DFT results

compound & space group & theory & remark & formation energy [eV per atom] & measured \\
\hline
AlAsO$_4$ & F-43m & r2SCAN & - & -2.15 & AlAsO4 (P3121): formation enthalpy -1431.1 kJ/mol (298.15 K) \\
Ti$_2$CCl$_2$ & P-3m1 & TM & doubtful: it includes the strain energy of another functional's geometry & -1.53 & - \\
P$_2$SSe$_2$ & C2/m & HSE06+D3(BJ) & - & -0.04 & - \\
Mg2SrO3 & P-3m1 & PBEsol & - & -2.65 & - \\
Ti$_3$Pt$_2$Si & P4/mmm & LDA & - & -0.86 & - \\
ZrV$_2$S$_3$Se$_3$ & P3m1 & vdW-DF & doubtful: it includes the strain energy of another functional's geometry & -1.03 & - \\
Si$_2$CSn & Fmm2 & r2SCAN & - & 0.39 & - \\
In$_5$GaAs$_2$Sb$_4$ & Cm & r2SCAN & - & -0.27 & - \\
Ag$_3$AuTeSe & Cm & rVV10 & - & -0.01 & - \\
ScAlN2 & C2/m & LDA & - & -1.81 & - \\
ordered In$_{0.6}$Al$_{0.4}$P$_{0.8}$As$_{0.2}$ & R3m & r2SCAN+D4 & - & -0.48 & - \\
TiRe$_2$Mo & Fm-3m & PBEsol & - & -0.29 & - \\
ordered Mg$_{1.5}$Zn$_{0.5}$CuSi & P3m1 & rVV10 & - & 0.02 & - \\
ordered ScHf$_{0.5}$Zr$_{0.5}$Ti$_2$Sb$_2$ & Amm2 & MS0 & - & -0.71 & - \\
SnMoSe$_4$ & Cm & HSE06 & doubtful: it includes the strain energy of another functional's geometry & -0.23 & - \\
VCrNi$_{10}$ & C2/m & N12 & - & -0.08 & - \\
Mg3SeO2 & Cmc21 & HSE06 & doubtful: it includes the strain energy of another functional's geometry & -2.26 & - \\
Ag$_7$P & Fm-3m & HSE06 & doubtful: it includes the strain energy of another functional's geometry & 0.12 & - \\
BaNiO3 & P63mc & r2SCAN & doubtful & -1.92 & - \\
NaIO3 & R3m & r2SCAN & - & -0.91 & NaIO3 (Pnma): formation enthalpy -481.8 kJ/mol (298.15 K, National Bureau of Standards evaluation of thermochemical measurements) \\
Zr$_3$C$_2$P & P6$_3$/mmc & LDA & - & -1.12 & - \\
Mg4Ga2AsPN8 & Pm & r2SCAN & - & -0.80 & - \\
MgV$_2$Rh$_3$ & P4/mmm & rSCAN & doubtful: it includes the strain energy of another functional's geometry & -0.46 & - \\
Ta$_4$Nb$_5$ & P-3m1 & r2SCAN & - & 0.00 & - \\